First-principles data

Formula, Symmetry, System, Method, Remark, Result, experiment
β-Ga2O3, -, "(1 0 0)-oriented surface, 18.2 Å film", PBE0@PBE, -, computed direct band gap 4.407 eV, "bulk Ga2O3 (β, C2/m): smallest direct gap 4.9 eV (ARPES)"
tetragonal FeCu3 intermetallic, No. 123, "(1 1 0)-oriented surface, 3.6 Å film", PBE, -, E_surf 1.60 J m-2, -
hexagonal scandium aluminum carbide (ScAl3C3), No. 194, "Al_i[0] center, 42-atom cell", r²SCAN, -, largest atomic shift in the host crystal 0.390 Å, -
ferroelectric NaNO2, -, "(0 1 0)-oriented surface, 11.0 Å film", HSE06@PBE, -, ionization energy 7.57 eV, -
Na2PdC2, P-3m1, "Mg substituting for Na, under -1.2% of biaxial strain in the (0001) plane (on the ordered crystal's own axes), 1 in 12", PBEsol, -, computed largest energy gap near the Fermi level 0.603 eV; computed HOMO-LUMO gap 0.000 eV, "undoped Na2PdC2 (P-3m1): smallest direct gap 2.09 eV (powder, diffuse reflectance)"
rock-salt TiC, Fm-3m, "(001) surface, 8.6 Å film", PBEsol, -, E_surf 1.91 J m-2, TiC (Fm-3m): mean surface energy 1.19 J/m² (polycrystal)
hexagonal BaSn5 intermetallic, No. 191, -, SevenNet-0 (machine-learned potential), -, average volume per atom 31.1 Å^3/atom, -
rhombohedral PbSnSTe, No. 160, "(11-20)-oriented surface, 8.8 Å film", PW91, -, ionization energy 4.62 eV, -
CsSbF6, R-3, "(11-20) surface, 7.6 Å film", optB88-vdW, -, electron affinity χ 5.18 eV, -
orthorhombic gallium aluminum arsenide (GaAl2As3), No. 44, "(0 1 0)-oriented surface, 18.3 Å film", r²SCAN, -, ionization energy 5.42 eV, -
Ni2GeSi, -, "(100) film, about 9 Å thick, with Pt for the outermost Ge", LDA, -, WF 5.30 eV, -
cubic palladium antimonide (PdSb2), No. 205, "(0 0 1)-oriented surface, 12.9 Å film", PBEsol, -, WF 4.52 eV, -
hexagonal AgCuAl2 intermetallic, No. 187, "(11-20)-oriented surface, 5.7 Å film", EAM (force field), -, E_surf 1.25 J m-2, -
monoclinic indium gallium aluminum arsenide (In2GaAl2As5), No. 8, "Sn_In center (site 2 of 2), 1 in 6", PBEsol, -, lattice parameter along the a axis 7.174 Å; cell parameter along the b axis 4.136 Å; length of lattice vector c 17.07 Å; mean dopant-site bond length (CN = 4) 2.632 Å; relative change in volume per atom 0.965 %, -
trigonal Tl2Ga2SSe3, No. 156, "P_Se center (site 2 of 3), 16.7% P", LDA, doubtful, net magnetic moment of the simulation cell (spin only) 0.221 Bohr magnetons; largest on-site spin moment 0.051 Bohr magnetons, -
TaWSSe3, P3m1, "neutral Cu interstitial, 24-atom cell", PBE+D3(BJ), -, largest atomic shift in the host crystal 0.119 Å, -